Computed values

| crystal | symmetry | system | theory | remark | result | expt. |
|---|---|---|---|---|---|---|
| rhombohedral intermetallic Au2CuSn | No. 160 | - | PBEsol | - | incompressibility 110 GPa | - |
| trigonal CaMg2PAs | No. 156 | - | PBEsol | - | εs 15 | - |
| hexagonal TaSnSe2 (tantalum tin selenide) | No. 187 | - | SCAN+rVV10 | - | DOS within ~0.2 eV of EF 0.349 states/eV per atom; mean magnitude of the group velocity on the Fermi surface 5.586 10⁵ m/s | - |
| rhombohedral Sr2MgN6C6O6 | No. 148 | - | PBEsol | - | effective mass of electrons 1.79 m0 | - |
| hexagonal Sr2Si3Al | No. 187 | - | MACE-MPA-0 (machine-learned potential) | without LO-TO splitting | ω_max(Γ) 408 1/cm | - |
| trigonal KBaBiI6 (potassium barium bismuth iodide) | No. 149 | - | PBEsol | without LO-TO splitting | ω_max(Γ) 118 1/cm | - |
| trigonal CsRbZn2P2 (cesium rubidium zinc phosphide) | No. 164 | - | PBEsol | - | effective mass of electrons 0.36 m0 | - |
| Mg7ZnSn4 | P-43m | on the lattice of Mg7ZnGe4 | PBEsol | without LO-TO splitting | ω_max(Γ) 334 1/cm | - |
| orthorhombic intermetallic Pt2Pd2Zn | No. 71 | - | optB86b-vdW | - | DOS within ~0.2 eV of EF 1.053 states/eV per atom | - |
| δ-GaSe | P63mc | +2% uniaxial strain along [1-100] | HSE06+D3(BJ) | - | computed smallest direct gap 1.660 eV | GaSe (P63mc): band gap = 3.0 eV (film, 2 layers, 77 K, scanning tunnelling spectroscopy) |
| trigonal InAlBAs3 | No. 156 | - | MACE-MPA-0 (machine-learned potential) | - | GH 25.66 GPa; polycrystalline Young's modulus (Hill) 68.51 GPa; single-crystal elastic constant C11 104.7 GPa; single-crystal elastic constant C12 53.36 GPa; single-crystal elastic constant C13 44.75 GPa; single-crystal elastic constant C33 128.4 GPa | - |
| Na3AgO2 | Ibam | - | r2SCAN+D3(BJ) | - | mean electronic dielectric constant ε∞ 3.737; directionally averaged long-wavelength refractive index 1.933 | - |
| trigonal ZrHfGeS6 | No. 156 | - | rVV10 | - | single-crystal elastic constant C33 41.19 GPa; single-crystal elastic constant C44 10.02 GPa; Poisson's ratio νH in the Hill approximation 0.252 | - |
| orthorhombic SnGe5 (tin germanide) | No. 44 | - | GFN1-xTB (tight binding) | - | lowest zone-centre optic mode frequency (negative when imaginary) 50.94 1/cm | - |
| BeZnO2 | I-42d | - | PBEsol on HSE06 bands+SOC | - | orientation-averaged electron mobility at 300 K 179.4 cm² V⁻¹ s⁻¹; basal-plane component of the electron mobility tensor at 300 K 191.6 cm² V⁻¹ s⁻¹; c-axis component of the electron mobility tensor at 300 K 155.0 cm² V⁻¹ s⁻¹ | - |
| monoclinic LiO2Cl | No. 15 | - | PBEsol | - | εs 8 | - |
| rhombohedral HfSi3C4 | No. 160 | - | MACE-MPA-0 (machine-learned potential) | - | cell volume per atom 12 Å3/atom | - |
| rhombohedral Pb2Sn2SeTe3 | No. 160 | biaxially strained by +1% in the (0001) plane, cell otherwise fixed | HSE06 | - | computed Eg 0.7 eV | - |
| rhombohedral V2CSn | No. 166 | - | SevenNet-0 (machine-learned potential) | - | formation energy -0.4 eV atom⁻¹ | - |
| tetragonal intermetallic AgCu5 | No. 123 | - | r²SCAN | - | density ρ 9.455 g/cm³; average nearest-neighbor distance 2.526 angstrom; unit cell dimension a 2.656 angstrom; lattice constant c 10.60 angstrom; mean Cu-site bond distance (CN = 12) 2.584 angstrom | - |
| trigonal HfSn2Se6 (hafnium tin selenide) | No. 164 | - | rVV10 | - | computed Eg 0.3 eV | - |
| tetragonal intermetallic VMo | No. 129 | - | optPBE-vdW | - | lowest zone-centre optic mode frequency (negative when imaginary) 148.1 1/cm | - |
| monoclinic K2NaH2F | No. 8 | - | HSE06 | - | computed smallest direct gap 4.631 eV | - |
| tetragonal Pb2CGe | No. 122 | - | HSE06 | doubtful: it includes the strain energy of another functional's geometry | formation energy 1.0 eV atom⁻¹ | - |
| rhombohedral ZnSiN2 | No. 160 | - | MS2 | - | computed Eg 0.9 eV | - |
| orthorhombic Ra2YSbO6 | No. 71 | lattice fixed to that of Ra2YBiO6 | PBEsol | - | εs 27 | - |
| monoclinic Gd2Si2O7 | No. 12 | - | HSE06 | - | computed Eg 6.3 eV | - |
| NaLa2TlTe4 | P2/m | - | vdW-DF3-opt2 | - | formation energy -1.3 eV atom⁻¹ | - |
| tetragonal ScGe2NbO8 | No. 82 | - | HSE06 | - | formation energy -2.5 eV atom⁻¹ | - |
| orthorhombic KAlSeTe | No. 24 | [010] axis strained uniaxially by +2.4% | r²SCAN | - | lowest zone-centre optic mode frequency (negative when imaginary) 43.07 1/cm; mean electronic dielectric constant ε∞ 4.660; directionally averaged long-wavelength refractive index 2.159 | - |
| rhombohedral AgGeP | No. 160 | - | PBEsol | - | incompressibility 66 GPa | - |
| orthorhombic PNO2F6 | No. 65 | pressurized to 2 GPa | PBEsol+D3 | doubtful: it relaxed to a cell whose proportions differ from the given one's by over 8%; without LO-TO splitting | ω_max(Γ) 2374 1/cm | - |